{"compound": "In5GaCl8", "space_group": "F-43m, cubic", "method": "HSE06", "calculated band gap [eV]": 3.60}
{"compound": "CaCr2Al20", "space_group": "Fd-3m, cubic", "method": "r2SCAN", "volume [Å³ per atom]": 16.2}
{"compound": "defect chalcopyrite MnGa2S4", "method": "r2SCAN", "bulk over shear modulus": 1.83, "longitudinal sound speed [km/s]": 4.69, "transverse sound speed [km/s]": 2.64, "mean sound speed [km/s]": 2.94, "Debye temperature [K]": 313, "minimum lattice thermal conductivity [W/(m K)]": 0.71}
{"compound": "Ti3Pt4Bi2Sb2", "space_group": "I-42m, tetragonal", "method": "r2SCAN", "electrons per atom (filled shells, Bi 6p)": 3.6, "band centre from the valence band top (filled shells, Bi 6p) [eV]": -3.04, "electrons per atom (filled shells, Sb 5s)": 1.6, "band centre from the valence band top (filled shells, Sb 5s) [eV]": -10.02, "electrons per atom (filled shells, Sb 5p)": 3.6, "band centre from the valence band top (filled shells, Sb 5p) [eV]": -3.70}
{"compound": "CsNiPaTe3", "space_group": "P21/m", "method": "r2SCAN+rVV10", "net magnetic moment [μB per atom]": 0.01}
{"compound": "nickeline (NiAs)", "space_group": "P63/mmc", "method": "r2SCAN", "bulk modulus [GPa]": 149}
{"compound": "VRh5Ga4", "space_group": "Cmmm, orthorhombic", "method": "r2SCAN", "formation energy [eV per atom]": -0.66}
{"compound": "FrGdMo2O8", "space_group": "P-3m1, trigonal", "method": "r2SCAN+U shifted to the HSE06 gap", "refractive index at 589 nm (across c)": 1.79, "refractive index at 589 nm (along c)": 1.82}
{"compound": "C13H11ClO3", "space_group": "P21, monoclinic", "method": "r2SCAN+rVV10", "gap slope with pressure [meV/GPa]": -91.5, "calculated gap slope with log volume [eV]": 1.12, "calculated least direct gap slope with log volume [eV]": 0.52, "hydrostatic bulk modulus [GPa]": 12.2}
{"compound": "MgNiAs2O7", "space_group": "P21/c", "method": "r2SCAN+U", "electrons per atom (filled shells, Ni 3d)": 8.2, "band centre from the valence band top (filled shells, Ni 3d) [eV]": -2.30, "electrons per atom (filled shells, As 4s)": 0.5, "band centre from the valence band top (filled shells, As 4s) [eV]": -9.01, "electrons per atom (filled shells, As 4p)": 1.2, "band centre from the valence band top (filled shells, As 4p) [eV]": -5.10}
{"compound": "Rb2SbBr6", "space_group": "Fm-3m", "method": "r2SCAN+rVV10", "mean Bader charge (Rb) [e]": 0.87, "mean Bader charge (Sb) [e]": 1.57, "mean Bader charge (Br) [e]": -0.55}
{"compound": "SrLaPt2", "space_group": "P21/m", "method": "r2SCAN", "electrons per atom (filled shells, La 5d)": 2.1, "band centre from the Fermi level (filled shells, La 5d) [eV]": -2.97, "electrons per atom (filled shells, La 4f)": 0.2, "band centre from the Fermi level (filled shells, La 4f) [eV]": -2.57, "electrons per atom (filled shells, Pt 5d)": 9.2, "band centre from the Fermi level (filled shells, Pt 5d) [eV]": -3.11}
{"compound": "MgPtAu", "space_group": "Cm", "method": "r2SCAN", "mean Bader charge (Mg) [e]": 1.64, "mean Bader charge (Pt) [e]": -1.00, "mean Bader charge (Au) [e]": -0.63}
{"compound": "CuSe3I", "space_group": "R-3m", "method": "r2SCAN+rVV10 shifted to the HSE06 gap", "refractive index at long wavelengths": 2.80, "electronic permittivity": 7.85, "refractive index at 589 nm": 3.22, "birefringence at long wavelengths": 0.445, "birefringence at 589 nm": 0.595, "onset of direct absorption at 1 per μm [eV]": 2.36}
{"compound": "CuO", "space_group": "C2/m, monoclinic", "method": "r2SCAN+U", "largest spin moment within a sphere [μB]": 0.66, "expt.": "CuO (C2/c): ordered moment = 0.64 μB (for Cu)"}
{"compound": "YNiGe3", "space_group": "I4mm, tetragonal", "method": "r2SCAN", "mean Bader basin volume (Y) [Å³]": 16.0, "mean Bader basin volume (Ni) [Å³]": 14.6, "mean Bader basin volume (Ge) [Å³]": 19.4}